Calculated properties

D022 TiAl3 (I4/mmm), +0.75% biaxial strain in the (001) plane
functional: EAM (force field)
remark: doubtful: it relaxed to a cell whose proportions differ from the given one's by over 8%; without LO-TO splitting
highest phonon wavenumber at q = 0 (without LO–TO splitting): 385 cm^-1

cubic MgPb3Se4 (Pm-3m)
functional: revPBE
DOS within ~0.4 eV of E_F: 0.036 states/eV per atom

tetragonal RbAgBr2 (P4/mmm)
functional: GGA-PBEsol
bulk modulus B_0: 25 GPa

trigonal HfWCN (P3m1)
functional: GGA-PBE
DOS within ~0.2 eV of E_F: 0.386 states/eV per atom
average Fermi velocity: 3.523 10⁵ m/s

rock-salt TlBr
functional: GGA-PBEsol
Poisson's ratio (Voigt–Reuss–Hill average): 0.345
polycrystalline longitudinal sound velocity: 2.157 km s⁻¹
speed of sound (shear waves, polycrystal): 1.050 km s⁻¹
θ_D^el: 107.3 K
experiment: TlBr (CsCl type, Pm-3m): longitudinal speed of sound = 2.133 km/s (single crystal, 293 K, Hill average of single-crystal constants, ultrasonic pulse), transverse speed of sound = 1.096 km/s (single crystal, 298 K, Hill average of single-crystal constants, ultrasonic pulse), Debye temperature = 115.6 K (single crystal, 298 K, from elastic constants, Hill average of single-crystal constants, ultrasonic pulse); TlBr (Pm-3m): Poisson's ratio = 0.32

dolomite CaMgC2O6, at 4 GPa
functional: PET-OMAD-S (machine-learned potential)
bulk modulus B_0: 113 GPa
experiment: CaMgC2O6 (dolomite, R-3): bulk modulus = 94.1 GPa (single crystal, high-pressure single-crystal X-ray diffraction)

hexagonal LiO
functional: GGA-PBEsol
shear modulus (VRH average): 53.77 GPa
modulus of elasticity (Hill average): 131.3 GPa
elastic stiffness c11: 174.0 GPa
elastic stiffness c12: 59.88 GPa
elastic stiffness c13: 15.22 GPa

B1 SiC
functional: GGA-PBE
DOS within ~0.2 eV of E_F: 0.153 states/eV per atom
average Fermi velocity: 5.056 10⁵ m/s
relative energy vs. the sphalerite-type polymorph: 744.7 meV per atom

Ba-I
functional: GGA-PBEsol
resistivity ρ at 300 K: 30.3 μΩ·cm
experiment: resistivity = 36 μΩ cm (293 K, electrical conductivity)

trigonal AgAl (P-3m1)
functional: GGA-PBEsol
a-axis length: 2.920 Å
c: 8.844 Å
ρ_calc: 6.859 g/cm3
avg. NN distance r_NN: 2.727 Å

Mo3Ag (Cmmm)
functional: GGA-PBE
DOS within ~0.2 eV of E_F: 0.694 states/eV per atom
average Fermi velocity: 5.595 10⁵ m/s

B2 LuAu, -1.5% biaxial strain in the (001) plane
functional: GGA-PBEsol
DOS within ~0.2 eV of E_F: 0.481 states/eV per atom
average Fermi velocity: 7.066 10⁵ m/s
direction-averaged Drude plasma frequency: 5.947 eV
intraband plasma energy for polarisation parallel to the basal plane: 5.888 eV
c-axis Drude plasma frequency: 6.062 eV
ρ_0λ averaged over transport directions: 11.20 10⁻¹⁶ Ω m²

L11 NiCu (R-3m)
functional: GGA-PBEsol
remark: doubtful
DOS within ~0.2 eV of E_F: 0.865 states/eV per atom
degree of spin polarisation around E_F: -17.96 %

cubic Laves phase ZrMo2, +1.2% biaxial strain in the (001) plane
functional: GGA-PBEsol
average volume per atom: 18.0 Å³/atom
experiment: unstrained ZrMo2 (Fd-3m): volume = 18.20 Å³/atom (diffraction)

orthorhombic Rb6TeSe2 (Immm)
functional: GGA-PBEsol
ε(0): 6.1

hexagonal diamond Si (P63/mmc), +2% biaxial strain in the (0001) plane
functional: spline MEAM (force field)
average volume per atom: 20.7 Å³/atom
experiment: unstrained Si (Fd-3m): volume = 20.02 Å³/atom (300 K, diffraction)